Simulation summary

Calculations on the (11-20) surface plane of Ta4Al2CN [P-3m1] (6.0 Å thick layer) with DFT-HSE06 yield a DOS within ~0.2 eV of E_F of 0.468 states/eV per atom. Calculations on TiVO4 [P21/m] with mBEEF yield a maximum local spin moment of 1.056 μB. Calculations on Pd3Se4 [C2/m] with r2SCAN+D3(BJ) yield a DOS within ~0.2 eV of E_F of 0.428 states/eV per atom. With DFT (LDA), we obtain for the (100) surface plane of avogadrite (potassium fluoborate) (13.0 Å thick layer) (remark: doubtful: it includes the strain energy of another functional's geometry) a surface energy per unit area of 0.3 J m⁻². With DFT (LDA), we obtain for YFeF6 [C2/m] (remark: doubtful) a directionally averaged hole effective mass (harmonic mean) of 4.003 m₀. In experiments on Nb2O5 (C2/c), the volume is 11.91 Å³/atom (diffraction). With DFT-r2SCAN, we obtain for B-niobia [C2/c] an atomic volume of 12 A^3/atom. With SevenNet-0 (machine-learned potential), we obtain for Ti2IrSi2 [P4/mbm] a wavenumber of the lowest-lying optical phonon at the Brillouin zone centre (negative if imaginary) of 43.30 1/cm. With DFT-HSE06, we obtain for neutral interstitial Sn in Ag4GaSn [C2/m] (24-site supercell, all Δμ = 0 relative to the elemental phases) (remark: doubtful: it includes the strain energy of another functional's geometry) a formation enthalpy of 1.5 eV. With rMS-RPBEl, we obtain for an As atom occupying a Se lattice site in BeSe (beryllium selenide) [P-3m1] (1 of 18 replaced) (remark: doubtful: the moment doesn't fit the electron count, so bands are partly filled on this k-mesh) a cell spin magnetic moment of 0.776 μB and a maximum local spin moment of 0.150 μB. With optB88-vdW, we obtain for Zn substituting for Tl (4-fold site) in tetragonal TlS [I4/mcm] (1 in 16) (remark: doubtful: it includes the strain energy of another functional's geometry) a ΔE_sub of -0.8 eV. With PET-OMAD-S (machine-learned potential), we obtain for a neutral S vacancy (site 2 of 4) in TaNb2ReS8 [Imm2] (24-site supercell, all Δμ = 0 relative to the elemental phases) (remark: doubtful: it includes the strain energy of another functional's geometry) a formation enthalpy of 2.7 eV. Calculations on CsAlH2 [Cmcm] with DFT-PBEsol yield a bulk elastic modulus of 17 GPa. With DFT (LDA), we obtain for a Pb atom occupying an As lattice site in Ba2As [I4/mmm] (1 of 10 replaced) (remark: doubtful: it includes the strain energy of another functional's geometry) a ΔE_sub of 1.4 eV. With mTASK, we obtain for the (010) surface of Ca2AlTaO6 [P21/c] (8.1 Å film) an E_vac − E_VBM of 5.7 eV. Calculations on HfGeSiN4 [I212121] with DFT-HSE06 yield a theoretical widest band gap in the vicinity of the Fermi level of 3.908 eV and a theoretical E_gap (HOMO-LUMO) of 3.908 eV. Calculations on TiNb3Mo4 [Pmmm] with vdW-DF2 yield a DOS within ~0.4 eV of E_F of 1.090 states/eV per atom, a VRH shear modulus G of 49.27 GPa, a VRH Young's modulus of 135.6 GPa and a Poisson's ratio (Hill) of 0.376.